Calculated properties

Crystal & Space group & Case & experiment & Theory & Result \\
\hline
HgIn$_4$SSb$_4$ & R3m & - & - & GGA-PBEsol & formation energy -0.09 eV per atom \\
cubic perovskite CaFeO$_3$ & Pm-3m & - & - & HSE12 & net magnetic moment 0.80 μB per atom \\
Zr2RhHg & P4/mmm & - & - & LDA & lowest optical phonon at the zone centre (negative if imaginary) 86.81 cm⁻¹ \\
ordered Rb$_{0.5}$K$_{0.5}$CaSb & P4mm & - & - & GGA-PBEsol & mean electron effective mass 0.64 electron masses \\
ordered Ta$_{0.5}$Nb$_{1.5}$CP & P3m1 & - & - & r2SCAN+SOC & density of states within about 0.2 eV of the Fermi level 0.327 states/eV per atom \\
calcite CCaO$_3$ & - & P = 2.5 GPa & CCaO3 (R-3c) at ambient pressure: volume 12.27 Å³/atom (diffraction) & GGA-PBEsol & volume 11.8 Å³ per atom \\
AlKO$_3$ & P4mm & - & - & SevenNet-0 (machine-learned potential) & formation energy -1.66 eV per atom \\
BInSb$_2$ & C222 & - & - & r²SCAN & volume 22.7 Å³ per atom \\
Au$_3$NPd & Pm-3m & - & - & GGA-PBEsol & density of states within about 0.2 eV of the Fermi level 0.163 states/eV per atom; shear modulus (Hill average) 33.64 GPa; Young's modulus (Hill average) 94.53 GPa; elastic constant C11 241.0 GPa; elastic constant C12 128.8 GPa; elastic constant C44 23.56 GPa \\
rock-salt InN & Fm-3m & +0.5% uniaxial strain parallel to [111] & unstrained InN (P63mc): volume 15.39 Å³/atom (diffraction) & r²SCAN & volume 12.6 Å³ per atom \\
ordered Si$_{0.5}$Ge$_{0.5}$ & P3m1 & P = 6 GPa & - & LDA & lowest optical phonon at the zone centre (negative if imaginary) 54.96 cm⁻¹ \\
CsVS2 & C2/c & - & - & GGA-PBEsol & formation energy -1.15 eV per atom \\